rVV10 gives C2H7N3O2 (P-1) (at 4 GPa) an effective mass of electrons of 2.92 m0.
r2SCAN gives BeAg2GeTe4 (Ama2) a density ρ of 5.777 g/cm³, a mean distance to the closest neighbouring atom of 2.567 Å, a lattice parameter a of 8.786 Å, a lattice parameter b of 8.865 Å, a lattice constant c of 11.92 Å and a mean bond length between the Ge site and its 4 nearest neighbours of 2.641 Å.
PBEsol predicts that U2Co2Ga (P4/mbm) has a density ρ of 13.53 g/cm³, a mean distance to the closest neighbouring atom of 2.564 Å, a lattice parameter a of 6.992 Å, a lattice constant c of 3.332 Å and a mean bond length between the Co site and its 9 nearest neighbours of 2.679 Å.
Experimentally, HoNiBi (F-43m) has a = 6.391 Å (polycrystal, powder X-ray diffraction). PBEsol gives HoNiBi (F-43m) a lattice parameter a of 6.398 Å, a density ρ of 10.97 g/cm³ and a mean distance to the closest neighbouring atom of 2.770 Å.
PBEsol gives Ag3In2Sn2 (I4mm) (+2% equibiaxial strain in (001)) a N(E) within ~0.2 eV of EF of 0.343 states/eV per atom, a ΔE vs. the undeformed cell of 1.280 meV per atom and an average in-plane stress (tensile positive) of 0.550 GPa.
vdW-DF-cx gives Fe6Ga2N (Fm-3m) a N(E) within ~0.2 eV of EF of 0.920 states/eV per atom, a spin polarisation of the electronic states near the Fermi level of -26.71 % and a maximum spin magnetic moment on a single atom of 1.714 Bohr magnetons.
r2SCAN predicts that Ba2CuO3 (Immm) (+1.2% biaxial strain in the (001) plane) has a N(E) within ~0.2 eV of EF of 0.116 states/eV per atom, a ΔE vs. the undeformed cell of 1.992 meV per atom and an average in-plane stress (tensile positive) of 1.753 GPa.
PBEsol+DMFT gives RuCo5Cu2 (Immm) (+3% shear strain between [001] and [100]) a maximum long-time d-shell magnetic moment in the paramagnetic phase of 1.003 Bohr magnetons, a maximum short-time (τ = 0) d-shell moment of 1.681 Bohr magnetons and a quasiparticle mass renormalization of 2.542.
HSE06 gives HgMg2SSe3Zn (Pm) (at 2 GPa) an effective mass of electrons of 0.15 m0.
PBEsol gives CsRbCu2SbP (P-3m1) a volume of 28 Å^3/atom.
BEEF-vdW gives Pt3PdSe8 (R-3m) a heat of formation of -0.3 eV atom⁻¹.
HSE06 gives Cr2Ta5 (R-3m) a calculated Eg of 0.0 eV.